First-principles data

When LuYO3 (Pnma, #62) is calculated with r2SCAN+rVV10, the CBM effective mass is 0.52 m₀. We ran DFT-PBEsol on Ba6Ca7 (C2/m, #12) and found that its ρ_calc is 2.92 g cm⁻³, its energy relative to competing phases is 32 meV atom⁻¹ and its density of states at the Fermi level is 1.41 per eV per atom. When Ce3Ni6Si2 (Im-3m, #229) is calculated with DFT-r2SCAN, the total magnetic moment per atom is 0.27 Bohr magnetons per atom. We ran DFT-r2SCAN on AuAl31O48 (R3, #146) and found that its volume is 8.6 Å³ per atom. When Mg5Hg3 (P63/mcm, #193) is calculated with DFT-r2SCAN, the shear modulus of elasticity is 27 GPa and the E-modulus is 67 GPa. When Cu4Sn (I4/m) is calculated with DFT-r2SCAN, the formation enthalpy is 0.05 eV atom⁻¹. We ran DFT-r2SCAN on Na2Pb(BO3)2 (R-3, #148) and found that its compression modulus is 83 GPa. When the (101) facet of Mg2NbN3 (C2/c, #15) is calculated with DFT-r2SCAN, the surface energy per unit area is 1.18 J m⁻². We ran DFT-r2SCAN on UPtZn (Pnma, #62) (ISPIN = 1) and found that its ρ_calc is 15.28 g cm⁻³, its cohesive energy (E_coh) is 4.67 eV atom⁻¹ and its density of states at the Fermi level is 2.051 per eV per atom. When Hf24AlGe15 (Imm2, #44) is calculated with DFT-r2SCAN, the ρ_calc is 11.93 g cm⁻³, the energy relative to competing phases is 9 meV atom⁻¹, the cohesive energy (E_coh) is 6.10 eV atom⁻¹ and the density of states at the Fermi level is 0.64 per eV per atom. When MgAs4 (P41212, #92) is calculated with r2SCAN+rVV10, the shear modulus of elasticity is 31 GPa and the E-modulus is 78 GPa. We ran r2SCAN+rVV10 on Cd(OCN)2 (P-3m1) and found that its total magnetic moment per atom is 0.00 Bohr magnetons per atom. When Ti8AlC4 (P63/mmc, #194) is calculated with DFT-r2SCAN, the average surface energy of the equilibrium crystal shape is 2.391 J m⁻², the proportion of the equilibrium particle surface occupied by the dominant facet type is 34 %, the Wulff shape flatness is 1.19, the elongation ratio of the Wulff shape is 1, the ECS sphericity is 0.93 and the ΔEf (5 nm particle) is -0.491 eV atom⁻¹. When Ta2Ni3 (P4/nmm, #129) is calculated with DFT-r2SCAN, the shear modulus of elasticity is 91 GPa and the E-modulus is 241 GPa. We ran DFT-r2SCAN on the (101) facet of ScWSi (Pnma, #62) (slab: large) and found that its r²SCAN adsorption energy of F is -2.71 eV. When ScTi4N5 (I4/m, #87) is calculated with DFT-r2SCAN, the shear modulus of elasticity is 193 GPa and the E-modulus is 470 GPa. When Ni12Pt2Si7 (P-6, #174) is calculated with DFT-PBEsol, the compression modulus is 221 GPa. When Ca2Eu2In2N (I41/amd) is calculated with DFT-r2SCAN, the formation enthalpy is -0.77 eV atom⁻¹. We ran DFT-r2SCAN on Fe3B2 (Cmmm, #65) and found that its shear modulus of elasticity is 146 GPa and its E-modulus is 357 GPa. We ran r2SCANh on RhGa15Ge4Sb8Te4 (Cm, #8) and found that its formation enthalpy is -0.23 eV atom⁻¹. When the (13-1) facet of HfTi2N (C2/m, #12) is calculated with the study of adsorption in HSE06+D4 (starting from r2SCAN's structures), the E_ads(H) from HSE06+D4 is -1.65 eV, the E_ads(N) from HSE06+D4 is -4.67 eV and the E_ads(H) − E_ads(N) (HSE06+D4) is 3.016 eV. We ran G0W0 with the Wannier-Mott model (from r2SCAN) on InGa3N4 (Cm, #8) (remark: with the binding by the Wannier-Mott model) and found that its calculated optical energy gap from BSE on top of G0W0 is 2.27 eV. In the lab, In0.25Ga0.75N (alloy, wurtzite, P63mc) shows a band gap of 2.71 eV (film, spectroscopic ellipsometry). When the (100) facet of Gd3MgO (Pm-3m, #221) is calculated with DFT-r2SCAN (remark: on the Gd2O side of (100), next to Gd), the kinetic barrier to dissociation of surface-bound H2 with the r2SCAN meta-GGA is 0.15 eV, the r2SCAN dissociative adsorption energy of H2 (adjacent fragments) is -1.34 eV and the ETS for H2 dissociation in r2SCAN is -0.05 eV. When the (212) facet of Pd13Se2 (P-1, #2) is calculated with DFT-r2SCAN, the surface energy per unit area is 1.18 J m⁻².